| Formula | Symmetry | System | Method | Remark | Result | experiment |
|---|---|---|---|---|---|---|
| Pb₃I₅Cl | - | nanosheet | HSEsol | doubtful | ionization energy 7.0 eV | - |
| VF3 | R-3c | Hf substituting for V, 12.5% Hf | PBE | doubtful | density of states within about 0.4 eV of the Fermi level 0.525 states/eV per atom; spin polarisation near the Fermi level 100 % | - |
| AgCu | R3̄m, no. 166 | (112̄0)-oriented surface, 9.6 Å film | WC | - | computed band gap 0.0 eV | - |
| Fe2Ni3 | - | (001) film, about 13 Å thick ({110} on the underlying cubic axes), with Pt for the outermost Ni | r2SCAN | - | density of states within about 0.2 eV of the Fermi level 0.704 states/eV per atom; spin polarisation near the Fermi level -59.35 %; largest spin moment on one atom 3.139 μB | - |
| PdTeSe | P3m1, no. 156 | (112̄0)-oriented surface, 3.9 Å film | PBEsol | doubtful | work function 4.2 eV | - |
| ZrSnS₄ | P2/m, no. 10 | - | PBE+D3(BJ) | - | lowest optical phonon at the zone centre (negative if imaginary) 38.76 cm⁻¹ | - |
| CoNiAs₂ | P3̄m1, no. 164 | - | PET-OMat-S (machine-learned potential) | - | formation energy -0.3 eV/atom | - |
| Pt3Pd3Si2Ge | P-6 | - | PBEsol | - | density of states within about 0.4 eV of the Fermi level 0.195 states/eV per atom; energy of mixing from PtPdSi and PtPdGe in the P-62m structure -13.11 meV/atom | - |
| GeSi₂C₂Sn | Cm, no. 8 | (010)-oriented surface, 5.2 Å film | PBEsol | - | density of states within about 0.2 eV of the Fermi level 0.400 states/eV per atom | - |
| ilmenite-type lithium niobate | R3̄, no. 148 | (101̄1)-oriented surface, 17.3 Å film | rev-vdW-DF2 | - | electron affinity 4.0 eV | LiNbO3 (R3c): electron affinity 1.5 eV |
| Sr₂ZrTiO₆ | Fm3̄m, no. 225 | - | LDA | - | formation energy -3.6 eV/atom | - |
| CdHgSSe | R3m, no. 160 | - | HSEsol | - | computed smallest direct gap 0.661 eV | - |
| Zn₂PBr | R3m, no. 160 | nanosheet, 1 layer | HSE06 | doubtful | ionization energy 4.6 eV | - |
| Janus SnSSe | - | neutral S-on-Sn antisite defect (SSn), under +0.8% of biaxial strain in the (0001) plane, 27-atom cell, from the pure elements | PBE+D3(BJ) | - | formation energy 2.3 eV | - |
| B₂SbAs | P4̄m2, no. 115 | neutral As-on-B antisite defect (AsB), 32-atom cell | PBEsol | - | mean outward shift of the defect site's first shell of neighbours 0.344 Å; largest shift of a host atom 0.470 Å | - |
| r-boron nitride | - | nanosheet, 3 layers | LDA | - | computed band gap 4.1 eV | BN (R3m): optical gap 6.15 eV (film, 1 layer, 4 K, deep-UV reflectance contrast) |
| rock-salt HfN | Fm-3m | (001) surface, 13.6 Å film | PBE | - | density of states within about 0.2 eV of the Fermi level 0.273 states/eV per atom | - |
| AgPb₃ | Fm3̄m, no. 225 | - | r2SCAN | - | volume 28 Å³/atom | - |
| SnPbSSe | - | sheet | PET-MAD-S 1.6 (machine-learned potential) | - | energy of mixing from Sn2SSe and Pb2SSe as such sheets -5.179 meV/atom | - |
| VPtNi | Pmmm, no. 47 | - | r2SCAN | doubtful: it includes the strain energy of another functional's geometry | formation energy -0.4 eV/atom | - |
| CuPt-ordered InGaP₂ | R3m, no. 160 | - | PBE | - | lattice constant a 4.058 Å; lattice constant c 19.90 Å; density 4.327 g/cm³; mean distance to the nearest neighbour 2.434 Å; mean distance from P to its 4 nearest neighbours 2.487 Å | - |
| Sc₄Sb₃AsSe₈Te₄ | R3m, no. 160 | - | PET-OMAD-S+D3(BJ) (machine-learned potential) | - | bulk modulus 53 GPa | - |
| Zn₃CdO₄ | Pm3̄m, no. 221 | - | PBE | - | formation energy -1.1 eV/atom | - |
| NbWSe₄ | P6̄m2, no. 187 | neutral missing Nb atom (VNb), 24-atom cell, from the pure elements | PET-MAD-S 1.6 (machine-learned potential) | doubtful: it includes the strain energy of another functional's geometry | formation energy 4.8 eV | - |
| Ru₃Pt | Pm3̄m, no. 221 | (111)-oriented surface, 4.4 Å film | PET-OMAD-S (machine-learned potential) | - | surface energy 2.1 J/m2 | - |
| SnSe₂ (tin diselenide) | P6₂22, no. 180 | (101̄1)-oriented surface, 10.1 Å film | HSE06 | doubtful: the cells may differ in a second way, such as a distortion that only some of them made, so their differences needn't come from the stated change | computed smallest direct gap 1.204 eV | bulk SnSe2 (CdI2 type, P-3m1): smallest direct gap 1.97 eV (single crystal, 77 K, allowed direct transitions, optical absorption edge) |
| Mg₂ZnO₃ | P3̄m1, no. 164 | neutral missing O atom (VO) (next to 6 Mg), 24-atom cell | PBE | - | computed widest gap near the Fermi level 1.024 eV; computed gap between filled and empty levels 0.950 eV | - |
| KZnBi | P4/nmm, no. 129 | - | HSE06 | - | computed gap between filled and empty levels 0.000 eV | - |
| TiAu₂ | I4/mmm, no. 139 | (100)-oriented surface, 5.1 Å film | PBEsol | - | mean distance to the nearest neighbour 2.688 Å; distance between the film's outermost nuclei 3.365 Å; shortest distance between two atoms 2.663 Å | - |
| Ge₂SbGaTe₂Se₃ | P3m1, no. 156 | - | r2SCAN | doubtful: it includes the strain energy of another functional's geometry | energy of mixing from Ge2SbGaTe5 and Ge2SbGaSe5 in the P3m1 structure 17.71 meV/atom | - |
| Hf₃Zr₃N₆SO₂ | Cm, no. 8 | - | r2SCAN | - | mean distance from O to its 4 nearest neighbours 2.370 Å; mean distance from S to its 4 nearest neighbours 2.540 Å | - |
| MnPtAs | F4̄3m, no. 216 | (110)-oriented surface, 10.5 Å film | PBEsol | - | computed band gap 0.0 eV | - |